Calculated properties

crystal & symmetry & case & theory & remark & formation energy [eV atom⁻¹] & experiment \\
\hline
Sr2HfPbO6 & Fm-3m & - & r2SCAN+rVV10 & - & -2.8 & - \\
Cu3F2Br4 & I4/mmm & - & r²SCAN & doubtful: it includes the strain energy of another functional's geometry & -0.8 & - \\
ordered Mg$_2$Zr$_{0.5}$Hf$_{0.5}$O$_4$ & C2/m, No. 12 & - & SevenNet-l3i5 (machine-learned potential) & - & -3.0 & - \\
ordered ZnSe$_{0.75}$Te$_{0.25}$ & P3m1, No. 156 & - & GGA-PBE & - & -0.6 & - \\
TaWC2 & Fd-3m & - & GGA-PBE & - & -0.2 & - \\
FePtNi2 & Pmma & - & AM05 & doubtful: it includes the strain energy of another functional's geometry & -0.1 & - \\
ordered Mg$_{0.25}$Zn$_{0.75}$O & R3m, No. 160 & - & MACE-MPA-0 (machine-learned potential) & - & -1.9 & - \\
Mn$_3$Cu$_3$Sn$_2$ & P$\bar{6}$m2, No. 187 & - & MACE-MPA-0 (machine-learned potential) & - & 0.1 & - \\
TiPdZn$_2$ & P4/mmm, No. 123 & - & SevenNet-0 (machine-learned potential) & doubtful: it relaxed to a cell whose proportions differ from the given one's by over 8% & -0.4 & - \\
ordered Ca$_{0.5}$Sr$_{0.5}$TiO$_3$ & Amm2, No. 38 & - & GGA-PBE & doubtful: it includes the strain energy of another functional's geometry & -3.1 & - \\
EuZn$_2$PAs & P3m1, No. 156 & - & GGA-PBE & - & -0.7 & - \\
Sc$_2$InN$_3$ & P$\bar{3}$m1, No. 164 & - & LAK & doubtful: it includes the strain energy of another functional's geometry & -1.4 & - \\
ordered Sn$_{0.5}$Ge$_{0.5}$Sb$_2$Se$_2$Te$_2$ & - & 2D form & PET-OMat-S (machine-learned potential) & - & -0.2 & - \\
Sn2FeNbO6 & P4/mmm & - & r²SCAN & doubtful: it includes the strain energy of another functional's geometry & -1.8 & - \\
SbVS$_4$ & P6$_3$/mmc, No. 194 & - & vdW-DF-C09 & doubtful: it includes the strain energy of another functional's geometry & -0.6 & - \\
Cd$_3$Zn$_3$SSe$_5$ & P3m1, No. 156 & - & optB88-vdW & - & -0.7 & - \\
CuInO$_3$ & R3m, No. 160 & - & GGA-PBE & - & -0.9 & - \\
Al$_2$Pt & I4/mcm, No. 140 & - & optB86b-vdW & - & -0.7 & Al2Pt (Fm-3m): formation enthalpy -252 kJ/mol (quoted from the de Boer and Pretorius compilations) \\
Co$_2$PtNi & Pmmm, No. 47 & - & r2SCAN+rVV10 & doubtful: it includes the strain energy of another functional's geometry & -0.1 & - \\
MoWN2 & P3m1 & - & r²SCAN & - & -0.4 & - \\
Ta$_4$AlTe$_4$Se$_4$ & F$\bar{4}$3m, No. 216 & - & LDA & doubtful: it includes the strain energy of another functional's geometry & -0.5 & - \\
CoFeB & Ima2, No. 46 & - & GGA-PBEsol & - & -0.4 & - \\
Pd$_2$CuSn & P$\bar{6}$m2, No. 187 & - & rSCAN & doubtful: it includes the strain energy of another functional's geometry & -0.1 & - \\
Ta$_2$NbMoC$_4$ & Cm, No. 8 & - & PET-OMAD-S (machine-learned potential) & - & -0.5 & - \\
ordered SnSe$_{0.5}$Te$_{0.5}$ & Pmc2$_1$, No. 26 & - & GGA-PBE & doubtful: it includes the strain energy of another functional's geometry & -0.3 & - \\
Sr2HfSnO6 & I4/m & - & r²SCAN & - & -3.1 & - \\
Bi2TaOsO8 & I-4 & - & SevenNet-0 (machine-learned potential) & - & -1.6 & - \\
ZrSi2CGe2 & Cm & - & RPBE & doubtful: it includes the strain energy of another functional's geometry & 0.1 & - \\
W2Se3Te & P3m1 & - & rSCAN & doubtful: it includes the strain energy of another functional's geometry & -0.4 & - \\
ordered PtNiGe$_{0.5}$Si$_{1.5}$ & Pm, No. 6 & - & PET-OMat-S (machine-learned potential) & - & -0.5 & - \\
BiAlO$_3$ & R3m, No. 160 & - & GGA-PBE & - & -2.0 & - \\
Sc$_4$C$_3$ & R$\bar{3}$m, No. 166 & - & PET-MAD-S 1.6 (machine-learned potential) & - & -0.5 & - \\